At the HISS level, RbK5S3 (space group Imm2) shows a calculated band gap by HISS of 3.69 eV and a calculated excess of the least direct gap over the band gap by HISS of 0.05 eV.
Experiment gives F5 K1 Na1 Nb1 O1 (Pna21) a volume of 15.75 Å³/atom (153 K, diffraction). At the r²SCAN+rVV10 level, F5 K1 Na1 Nb1 O1 (space group P4/nmm) shows a volume of 16.2 Å³ per atom.
According to r²SCAN, Fe2 S4 Sr1 (space group I422) has a formation energy of -1.12 eV per atom.
According to GGA-PBE, Fe1 O6 Y3 (space group Cmc21) has a net magnetic moment of 0.00 μB per atom.